Simulation summary

| formula | space group | theory | computed bandgap [eV] | experiment |
|---|---|---|---|---|
| chalcopyrite AgAlS₂ | - | DD-r²SCANH with spin-orbit coupling | 3.9 | band gap 3.13 eV (single crystal, room-temperature gap) |
| SrNiCo₂O₆ | P3̄1m | r²SCAN+U | 1.8 | - |
| Ca(ClO₂)₂ | C2/m | DFT-HSE06 | 4.2 | - |
| BaPd₅ | P6/mmm | DFT-r2SCAN | 0.0 | - |
| Mg₂PdIn₂ | P4/mmm | r²SCAN+rVV10 | 0.0 | - |
| SrCuSeF | P4/nmm | DFT-HSE06 | 2.6 | SrCuSeF (P4/nmm): optical gap 2.8 eV (at an unstated temperature, by optical transmission, on a film) |
| K4ZnP2 | R-3m | G0W0 with spin-orbit coupling | 2.2 | - |
| Y₂PtTe₂ | R3̄m | DFT-HSE06 | 0.0 | - |
| CuInAl₄S₈ | R3m | DFT-HSE06 | 2.0 | - |
| ScOCl | Pmmn | DFT-r2SCAN | 4.8 | - |
| SbNS₂Cl₆ | Immm | DFT-HSE06 | 2.6 | - |
| LaGaN₂ | I4̄2d | DFT-HSE06 | 2.9 | - |
| LiMg₃SiAs | Pmm2 | DFT-HSE06 | 0.7 | - |
| Na2CdSn | P63/mmc | rev-vdW-DF2 | 0.0 | - |
| Y₂ON | P6̄m2 | DFT-r2SCAN | 0.0 | - |
| ThW₂O₈ | I4̄ | DFT-r2SCAN | 4.3 | - |